DFT results

| formula | symmetry | case | theory | formation energy [eV per atom] | experiment |
|---|---|---|---|---|---|
| AgPtAl2O4 | P2/m, monoclinic | - | r2SCAN | -2.15 | - |
| WBeC2 | I-42d, tetragonal | - | r2SCAN | 0.49 | - |
| Sc3B4S | R-3m, rhombohedral | - | r2SCAN | -1.14 | - |
| LiCaN | Pnma, orthorhombic | no spin | r2SCAN | -0.76 | - |
| Ca2SnO4 | Pbca, orthorhombic | - | r2SCAN | -2.69 | - |
| Li3AgPb2Te4 | P3m1, trigonal | - | r2SCAN+rVV10 | -0.71 | - |
| ZnAl2As2Te | Cmc21, orthorhombic | - | r2SCAN+rVV10 | -0.54 | - |
| anatase HfO2 | - | - | r2SCAN | -3.77 | HfO2 (monoclinic, P21/c): formation enthalpy -1144.7 kJ/mol (298 K) |
| Nb2VPb5Te2 | P4/mmm | - | r2SCAN+rVV10 | -0.14 | - |
| HfTiO4 | P-1 | - | r2SCANh | -3.58 | HfTiO4 (orthorhombic alpha-PbO2 type, disordered, Pbcn): formation enthalpy -2034 kJ/mol, or -3.513 eV/atom (powder, 298 K, oxide-melt solution calorimetry with tabulated oxide enthalpies) |
| Rb2Sc(HPO3)2Cl | P-3m1, trigonal | - | r2SCAN | -2.30 | - |
| Cu8GeS6 | Pmn21 | - | HSEsol | -0.33 | formation enthalpy -429 kJ/mol (298 K, EMF) |